Simulation summary

According to r²SCAN, Ge2Pd2Y [I4/mmm, No. 139] ([100] axis strained uniaxially by -0.5%) has a minimum optical phonon frequency ω_min at the Γ point (imaginary modes negative) of 79.56 cm^-1.
According to PBEsol+DMFT, CoCu2Pt [C2/m, No. 12] has a largest long-lived d-shell local moment in the paramagnetic state of 1.417 μ_B, a largest instantaneous d-shell magnetic moment of 1.835 μ_B and a mass enhancement factor of 4.138.
According to HSE06, Ba2H7Re [Cm, No. 8] ((001)-plane biaxial strain: +1.6%) has a calculated band-gap energy of 2.48 eV.
According to PBEsol, AgO2Pd [Pmmm, No. 47] (remark: doubtful) has a ΔE_f of -0.33 eV/atom.
At the TM level, AuIrV4 [P4/mmm, No. 123] (remark: doubtful: the cell isn't fully relaxed) shows a calculated band-gap energy of 0.00 eV.
According to HISS, AuCuGa2Te4 [I-42m, No. 121] has a V/N of 28.3 Å^3/atom.
At the PBEsol level, GaSiV4 [P4/mmm, No. 123] (remark: without LO-TO splitting) shows a highest phonon wavenumber at q = 0 (without LO–TO splitting) of 378 cm^-1.
According to PBEsol+DMFT, Heusler AlCo2Nb [Fm-3m, No. 225] ((001)-plane biaxial strain: -0.8%) has a largest long-lived d-shell local moment in the paramagnetic state of 0.565 μ_B, a largest instantaneous d-shell magnetic moment of 1.708 μ_B and a mass enhancement factor of 2.065.
At the optPBE-vdW level, As2Nb [C2/m, No. 12] ((001)-plane biaxial strain: +1.5%) (remark: without LO-TO splitting) shows a highest phonon wavenumber at q = 0 (without LO–TO splitting) of 268 cm^-1. As measured, unstrained As2Nb (monoclinic, C2/m) has a highest zone-centre phonon of 300 cm⁻¹ (single crystal, 10 K, polarized Raman scattering).
According to PBEsol, Mn5Si [Cmmm] (remark: without LO-TO splitting) has a highest phonon wavenumber at q = 0 (without LO–TO splitting) of 389 cm^-1.
At the r²SCAN level, AsGa3P2 [Pmn2_1, No. 31] shows a ΔE_f of -0.50 eV/atom.
At the r²SCAN level, Al2Hf6Pt [P-62m, No. 189] shows a mean density of states in a window of roughly ±0.2 eV centred on E_F of 0.731 states/eV per atom.
According to RPA@r2SCAN, As3B4Sb [P-43m, No. 215] has a ΔE_f of -0.01 eV/atom.
According to PBEsol, Fe2PtPd [P4/mmm] has a net magnetization of 1.63 μ_B/atom.
At the PET-MAD-S 1.6 (machine-learned potential) level, Ta3InB [Pm-3m] shows a ΔE_f of -0.17 eV/atom.
At the r²SCAN level, IrMgRuTi [F-43m, No. 216] ((111)-plane biaxial strain: +2%) shows a minimum optical phonon frequency ω_min at the Γ point (imaginary modes negative) of 152.8 cm^-1.
At the rVV10 level, Hf2S2Se6SnZr [C2, No. 5] shows a V/N of 25.6 Å^3/atom.
According to r2SCAN50, AlB2GaN4 [R3m, No. 160] ((0001)-plane biaxial strain: -1%) has a calculated band-gap energy of 6.85 eV.
According to PET-OMat-S (machine-learned potential), AuGaZn [P-62m, No. 189] has a minimum optical phonon frequency ω_min at the Γ point (imaginary modes negative) of 25.01 cm^-1.
According to r²SCAN, HfS8Si2Ti [I-4m2, No. 119] (uniaxial [100] strain of -2.25%, laterally clamped) has a strain-induced change in total energy of 5.049 meV per atom and a σ_uniaxial (tensile > 0) of -3.725 GPa.
At the PBEsol level, OSSb [I4/mmm, No. 139] (uniaxial [110] strain of +2%, laterally clamped) shows a mean density of states in a window of roughly ±0.2 eV centred on E_F of 0.114 states/eV per atom, a strain-induced change in total energy of 4.398 meV per atom and a σ_uniaxial (tensile > 0) of 3.922 GPa.
At the GW (G0W0 from r2SCAN) level, defect chalcopyrite Al2CdSe4 [I-4, No. 82] shows a calculated E_g (direct) of 3.586 eV. Experimentally, it has a band gap of 3.08 eV (13 K, optical energy gap).
At the LDA level, BaCuSb [P-6m2, No. 187] shows a V/N of 27.1 Å^3/atom.
At the WC level, BiCuO4 [Cmmm, No. 65] shows a calculated band-gap energy of 0.00 eV.